In2NP (No. 156) / GGA-PBE (remark: without LO-TO splitting) / highest-frequency Γ mode without LO–TO splitting: 468 cm^-1
Pb4C3Ge (P-4m2) / r²SCAN (remark: without LO-TO splitting) / highest-frequency Γ mode without LO–TO splitting: 493 cm^-1
HgZnO2 (R3m) / GGA-PBEsol (remark: without LO-TO splitting) / highest-frequency Γ mode without LO–TO splitting: 560 cm^-1
hcp Al (P63/mmc), -1% biaxial strain in the (0001) plane / r²SCAN (remark: without LO-TO splitting) / highest-frequency Γ mode without LO–TO splitting: 333 cm^-1
CdGeI4, sheet / GGA-PBEsol (remark: without LO-TO splitting) / highest-frequency Γ mode without LO–TO splitting: 178 cm^-1
CsRbGeBrI5 (No. 44) / PET-OMAD-S (machine-learned potential) (remark: without LO-TO splitting) / highest-frequency Γ mode without LO–TO splitting: 180 cm^-1
trimagnesium diantimonide (No. 164), (0001) biaxial strain, ε = -0.75% / r²SCAN (remark: without LO-TO splitting) / highest-frequency Γ mode without LO–TO splitting: 254 cm^-1
rhombohedral tetraaluminium tricarbide (No. 166), (0001) biaxial strain, ε = +3% / CHGNet 0.3.0 (machine-learned potential) (remark: without LO-TO splitting) / highest-frequency Γ mode without LO–TO splitting: 735 cm^-1; vs lab value: Al4C3 (R-3m): highest zone-centre phonon = 864 cm⁻¹ (the highest of six Raman-active modes, at room temperature, by Raman spectroscopy, on a powder)
SiGe (No. 119) / Tersoff (force field) (remark: without LO-TO splitting) / highest-frequency Γ mode without LO–TO splitting: 508 cm^-1; vs lab value: Si0.5Ge0.5 (diamond-type random alloy, Fd-3m): highest zone-centre phonon = 490 cm⁻¹ (film, 300 K, Raman scattering)
ScInN2 (P4/mmm), -1% uniaxial strain along [110] / PW91 (remark: without LO-TO splitting) / highest-frequency Γ mode without LO–TO splitting: 489 cm^-1
Y2ZnSe4 (Fd-3m) / GGA-PBE (remark: without LO-TO splitting) / highest-frequency Γ mode without LO–TO splitting: 229 cm^-1
Zr3Sn (No. 225), +1.5% uniaxial strain parallel to [111] / GGA-PBEsol (remark: without LO-TO splitting) / highest-frequency Γ mode without LO–TO splitting: 186 cm^-1
NiZn (No. 221), lattice fixed to that of AgZn / GGA-PBEsol (remark: without LO-TO splitting) / highest-frequency Γ mode without LO–TO splitting: 122 cm^-1
Cs2PtC2 (P-3m1) / GGA-PBEsol (remark: without LO-TO splitting) / highest-frequency Γ mode without LO–TO splitting: 1797 cm^-1; vs lab value: highest zone-centre phonon = 1835 cm⁻¹ (powder, Raman)
CdZn2O3 (No. 44), (001) biaxial strain, ε = +1.5% / PET-MAD-S 1.6 (machine-learned potential) (remark: without LO-TO splitting) / highest-frequency Γ mode without LO–TO splitting: 538 cm^-1
AlGaSb2 (No. 115) / PBEsol+D3 (remark: without LO-TO splitting) / highest-frequency Γ mode without LO–TO splitting: 331 cm^-1
titanium monosilicide (No. 65), -2% uniaxial strain parallel to [100] / GGA-PBE (remark: without LO-TO splitting) / highest-frequency Γ mode without LO–TO splitting: 352 cm^-1
Zn4SeO7 (No. 216) / PET-MAD-S 1.6 (machine-learned potential) (remark: without LO-TO splitting) / highest-frequency Γ mode without LO–TO splitting: 672 cm^-1
zinc-blende HgSe (F-43m) / LDA (remark: without LO-TO splitting) / highest-frequency Γ mode without LO–TO splitting: 137 cm^-1; vs lab value: highest zone-centre phonon = 132 cm⁻¹ (far-infrared reflectivity)
K2VNbO6 (Pm) / MACE-MPA-0 (machine-learned potential) (remark: doubtful; without LO-TO splitting) / highest-frequency Γ mode without LO–TO splitting: 882 cm^-1
Sn2GeSiO8 (No. 82) / GGA-PBEsol (remark: without LO-TO splitting) / highest-frequency Γ mode without LO–TO splitting: 847 cm^-1
Li2GaAlTe4 (No. 82) / PET-MAD-S 1.6 (machine-learned potential) (remark: without LO-TO splitting) / highest-frequency Γ mode without LO–TO splitting: 327 cm^-1
CdZnO2 (No. 115), (001) biaxial strain, ε = -2.4% / LDA (remark: without LO-TO splitting) / highest-frequency Γ mode without LO–TO splitting: 546 cm^-1
zinc-blende gallium monophosphide (No. 216), ε_biax = +2% in the (110) plane, all other strains zero / PET-OMAD-S (machine-learned potential) (remark: without LO-TO splitting) / highest-frequency Γ mode without LO–TO splitting: 333 cm^-1; vs lab value: unstrained GaP (zincblende, F-43m): highest zone-centre phonon = 365 cm⁻¹ (quoted experimental phonon frequency)
MoSSe, sheet, +1% biaxial strain in its plane / GFN1-xTB (tight binding) (remark: without LO-TO splitting) / highest-frequency Γ mode without LO–TO splitting: 372 cm^-1
Sn2GeSi (P-4m2), -0.5% biaxial strain in the (001) plane / PBE+D3(BJ) (remark: without LO-TO splitting) / highest-frequency Γ mode without LO–TO splitting: 324 cm^-1
TiW (No. 221), uniaxial strain ∥ [111]: +2.4%, transverse dimensions constant / GGA-PBEsol (remark: without LO-TO splitting) / highest-frequency Γ mode without LO–TO splitting: 243 cm^-1
Cd2HgTe3 (No. 119), (001) biaxial strain, ε = -1.6% / PET-OMAD-S (machine-learned potential) (remark: without LO-TO splitting) / highest-frequency Γ mode without LO–TO splitting: 151 cm^-1
YHF (No. 216) / LDA (remark: doubtful; without LO-TO splitting) / highest-frequency Γ mode without LO–TO splitting: 988 cm^-1
K5AgSe3 (No. 189) / SevenNet-l3i5 (machine-learned potential) (remark: without LO-TO splitting) / highest-frequency Γ mode without LO–TO splitting: 161 cm^-1
Al4P3As (No. 38) / GFN1-xTB (tight binding) (remark: without LO-TO splitting) / highest-frequency Γ mode without LO–TO splitting: 384 cm^-1
Al2AsSb (No. 31) / LDA (remark: without LO-TO splitting) / highest-frequency Γ mode without LO–TO splitting: 369 cm^-1